Computed values

Calculations on Ti₂NbHfSi₄ (Pmmm) with PET-OMat-S (machine-learned potential) (remark: without LO-TO splitting) yield a top zone-centre optical mode of 376 cm-1. Calculations on Cd₂HgF₆ (Immm) with DFT-LDA (remark: without LO-TO splitting) yield a top zone-centre optical mode of 391 cm-1. With Stillinger-Weber (force field), we obtain for HgCd₂S₂Se (P3m1) (remark: without LO-TO splitting) a top zone-centre optical mode of 359 cm-1. Calculations on MnP-type iridium monosilicide (Pnma) with MACE-MPA-0 (machine-learned potential) (remark: without LO-TO splitting) yield a top zone-centre optical mode of 442 cm-1. With GGA-PBEsol, we obtain for InCu₃O₂ (R3̄m) (external pressure of 5 GPa) (remark: without LO-TO splitting) a top zone-centre optical mode of 609 cm-1. Calculations on In₃BP₂As₂ (Pmm2) with GFN1-xTB (tight binding) (remark: without LO-TO splitting) yield a top zone-centre optical mode of 641 cm-1. With GFN1-xTB (tight binding), we obtain for ordered MoS₁.₅Se₀.₅ (P3m1) (+3% strain along [11̄00], no Poisson relaxation) (remark: doubtful: it relaxed to a cell whose proportions differ from the given one's by over 8%; without LO-TO splitting) a top zone-centre optical mode of 388 cm-1. Calculations on rock-salt strontia (Fm3̄m) (external pressure of 5 GPa) with SCAN (remark: without LO-TO splitting) yield a top zone-centre optical mode of 249 cm-1. When SrO (Fm-3m) at ambient pressure is measured, the highest zone-centre phonon is 227 cm⁻¹ (infrared dielectric response). Calculations on zinc silicon phosphide (ZnSiP₂) (P3m1) with GGA-PBE (remark: without LO-TO splitting) yield a top zone-centre optical mode of 493 cm-1. Measurements on ZnSiP2 (I-42d) find a highest zone-centre phonon of 494 cm⁻¹ (optical phonon spectroscopy). Calculations on YScGaN₃ (I4mm) with GGA-PBEsol (remark: without LO-TO splitting) yield a top zone-centre optical mode of 599 cm-1. With GGA-PBEsol, we obtain for RbN₂ (I4/mmm) ((100) biaxial strain, ε = +1.5%) (remark: without LO-TO splitting) a top zone-centre optical mode of 1957 cm-1. Calculations on PdCdIn₈ (C222) with SevenNet-l3i5 (machine-learned potential) (remark: without LO-TO splitting) yield a top zone-centre optical mode of 141 cm-1. With GFN1-xTB (tight binding), we obtain for B1 vanadium monocarbide ((001) biaxial strain, ε = -2%) (remark: without LO-TO splitting) a top zone-centre optical mode of 492 cm-1. With PET-OMat-S (machine-learned potential), we obtain for Ba2HgZnO4 (P4/mmm) (remark: without LO-TO splitting) a top zone-centre optical mode of 587 cm-1. Calculations on AgCd (Pm-3m) with DFT-LDA (remark: without LO-TO splitting) yield a top zone-centre optical mode of 146 cm-1. With r²SCAN+D3(BJ)-ATM, we obtain for ordered Cd₀.₅Zn₀.₅Se (P4̄m2) (remark: without LO-TO splitting) a top zone-centre optical mode of 202 cm-1.